Simulation summary

With PET-MAD-S 1.6 (machine-learned potential), we obtain for Ti4C3N (Pm-3m, cubic) (-0.8% (001) biaxial strain) a cell volume per atom of 9.9 Å^3/atom.

Calculations on SnMg4SeTe4 (R3m, rhombohedral) with DFT-LDA yield a cell volume per atom of 25.8 Å^3/atom.

With PET-MAD-S 1.6 (machine-learned potential), we obtain for fluorite-type CoSi2 a cell volume per atom of 12.5 Å^3/atom. When it is measured, the volume is 12.87 Å³/atom (diffraction).

With PET-OMAD-S (machine-learned potential), we obtain for Pt6RhIr (P-6m2, hexagonal) a cell volume per atom of 14.7 Å^3/atom.

Calculations on ScBa2TaO6 (P4/mmm) (P4/mmm order with 67% unlike pairs) with PW91 yield a cell volume per atom of 14.3 Å^3/atom.

With r2SCAN meta-GGA, we obtain for HfTiRu2O8 (P2/m) (-1.2% uniaxial strain along [100]) a cell volume per atom of 11.0 Å^3/atom.

With PET-OMAD-S (machine-learned potential), we obtain for CuSe (Cmcm, orthorhombic) (-1.6% (001) biaxial strain) a cell volume per atom of 18.5 Å^3/atom. Experimentally, unstrained CuSe (P63/mmc) has a volume of 19.31 Å³/atom (diffraction).

Calculations on Ti5Pt3Si8 (Pm) with PET-OMAD-S (machine-learned potential) yield a cell volume per atom of 14.4 Å^3/atom.

With DFT (PBE), we obtain for open-framework Si (Si24) (-3.6% uniaxial deformation along [010]) a cell volume per atom of 21.5 Å^3/atom. When unstrained Si (Fd-3m) is measured, the volume is 20.02 Å³/atom (diffraction).

With DFT (PBEsol), we obtain for Sr2CrCoO6 (P4/mmm) a cell volume per atom of 10.8 Å^3/atom.

With DFT (PBE), we obtain for Au7InO4 (C2/m, monoclinic) (+3% (100) biaxial strain) a cell volume per atom of 19.6 Å^3/atom.

Calculations on CuAgCl2 (R3m, rhombohedral) (P = 1.5 GPa) with GFN1-xTB (tight binding) yield a cell volume per atom of 23.0 Å^3/atom.

With MACE-MPA-0 (machine-learned potential), we obtain for SnGeSi2O8 (C2, monoclinic) (+1.2% (001) biaxial strain) a cell volume per atom of 17.1 Å^3/atom.

Calculations on Ga2Li2Se3S (Cm, monoclinic) (-1% (001) biaxial strain) with PET-MAD-S 1.6 (machine-learned potential) yield a cell volume per atom of 22.1 Å^3/atom.

Calculations on Al4N3P (Pm, monoclinic) (+1% (001) biaxial strain) with PET-MAD-S 1.6 (machine-learned potential) yield a cell volume per atom of 12.7 Å^3/atom.

Calculations on Ni3Co3FeMn (R-3m, rhombohedral) with MEAM (force field) yield a cell volume per atom of 11.2 Å^3/atom.